[DFT (PBE)] Cd2SeTe in R-3m, +2.4% uniaxial strain along [0001]: volume per atom = 26 Å3/atom
[GFN1-xTB (tight binding)] In3Ga2AlN6 in #156: volume per atom = 15 Å3/atom
[rigid-ion Morse (force field)] magnesium chromite in #36, uniaxial strain ε = -1% along [001]: volume per atom = 9 Å3/atom; vs experiment: unstrained MgCr2O4 (Fd-3m): volume 10.33 Å³/atom (diffraction)
[DFT (PBEsol)] HfZrTiGeO8 in #82: volume per atom = 10 Å3/atom
[optB88-vdW] Cs2Pt in P63/mmc: volume per atom = 39 Å3/atom
[PBE+D3(BJ)] Ga2AlAs3 in P63mc: volume per atom = 23 Å3/atom
[DFT (PBEsol)] AlGaMgO4 in R3m, +2.4% biaxial strain in the (11-20) plane: volume per atom = 11 Å3/atom
[MACE-MPA-0 (machine-learned potential)] Nb5O12 in #5, (100) biaxial strain, ε = -0.8% (remark: doubtful: it relaxed to a cell whose proportions differ from the given one's by over 8%): volume per atom = 17 Å3/atom